DFT results

With HSE03, we obtain for GaAlAs2 in P-4m2 (shear strain of +3.6% between the [100] and [001] directions) a theoretical direct gap Eg,dir of 1.662 eV.
With GGA-PBEsol, we obtain for CaSiN2 in P4/nmm a theoretical direct gap Eg,dir of 0.592 eV. When CaSiN2 (Pbca) is measured, the optical gap is 4.5 eV (at an unstated temperature, by diffuse reflectance).
With WC, we obtain for BAl3P3As in P3m1 a theoretical direct gap Eg,dir of 0.423 eV.
With HSE, we obtain for Zn7HgSe7Te in P3m1 a theoretical direct gap Eg,dir of 1.110 eV.
With HSE, we obtain for BiSbOSe2 in Cmc21 (on the lattice of BiSbOS2) a theoretical direct gap Eg,dir of 1.410 eV.
With GW (G0W0@HSE06), we obtain for GeSn4S7Se3 in P3m1 (fixed ZrSn4S7Se3 cell) a theoretical direct gap Eg,dir of 1.546 eV.
With HSE, we obtain for Zn4Sn3SiP8 in C2 ((001) biaxial strain, ε = -1.2%) a theoretical direct gap Eg,dir of 1.916 eV, a strain energy of 3.436 meV atom⁻¹ and an average in-plane stress (tensile positive) of -2.022 GPa.
With HISS, we obtain for C34H20F4O2 in P-1 (at 6 GPa) a theoretical direct gap Eg,dir of 1.619 eV.
With HSE, we obtain for Mg2ZnBN3 in P6_3/mmc ((0001) biaxial strain, ε = -2.25%) a theoretical direct gap Eg,dir of 2.194 eV, a hole conductivity effective mass (directional harmonic mean) of 0.508 mₑ, a strain energy of 10.69 meV atom⁻¹ and an average in-plane stress (tensile positive) of -6.497 GPa.
Calculations on 75R-carborundum with GFN1-xTB (tight binding) yield a theoretical direct gap Eg,dir of 2.995 eV. As measured, SiC (cubic, F-43m) has a smallest direct gap of 6.0 eV (300 K).
With rev-vdW-DF2, we obtain for thiocarbamide in P4/nmm a theoretical direct gap Eg,dir of 4.032 eV.
With SCAN0, we obtain for Sc2GeSe4 in C2/m a theoretical direct gap Eg,dir of 2.452 eV.
Calculations on KSrP in P4/nmm with DD-RSH-CAM yield a theoretical direct gap Eg,dir of 2.144 eV and a median ħω of optical transitions of 4.572 eV.
Calculations on Hf3Fe4Sn in R-3m (fixed Hf3Fe4Al cell) with r²SCAN yield a theoretical direct gap Eg,dir of 0.500 eV.
Calculations on PbZrSe3 in Amm2 with HSE yield a theoretical direct gap Eg,dir of 1.591 eV.
With HSE, we obtain for BaAu2GeS2Se2 in P2_12_12 (fixed SrAu2GeS2Se2 cell) a theoretical direct gap Eg,dir of 1.837 eV.
Calculations on SnHg3S4 in P-43m ((001) biaxial strain, ε = -1%) with CAM-B3LYP+SOC yield a theoretical direct gap Eg,dir of 4.099 eV.
With HSE, we obtain for BaSrAg2Au2Sn2Se8 in P2 ((001) biaxial strain, ε = -2%) a theoretical direct gap Eg,dir of 1.393 eV, a strain energy of 3.016 meV atom⁻¹ and an average in-plane stress (tensile positive) of -0.765 GPa.
With HSE, we obtain for fergusonite lutetium orthoniobate a theoretical direct gap Eg,dir of 5.420 eV and a hole conductivity effective mass (directional harmonic mean) of 1.685 mₑ.
Calculations on ScBiO4 in Cmmm (under 6 GPa pressure) with r²SCAN yield a theoretical direct gap Eg,dir of 0.943 eV.
Calculations on high-pressure clinoenstatite (MgSiO3) in C2/c (+3.6% shear strain between [001] and [010]) with HSE yield a theoretical direct gap Eg,dir of 6.793 eV, a strain energy of 3.926 meV atom⁻¹ and a τ of 3.452 GPa. In the lab, unstrained MgSiO3 (enstatite, Pbca) shows a band gap of 8.8 eV (300 K, normal-incidence specular reflectance).
With GW (G0W0@PBE), we obtain for InAl2As3 in Imm2 a theoretical direct gap Eg,dir of 1.916 eV.
Calculations on In6TeSe2S3 in P3m1 (-2% [11-20] uniaxial strain) with r²SCAN+D3(BJ) yield a theoretical direct gap Eg,dir of 0.240 eV.
With PBE0@PBE, we obtain for CsLaSn2O6 in P4/mmm a theoretical direct gap Eg,dir of 3.642 eV.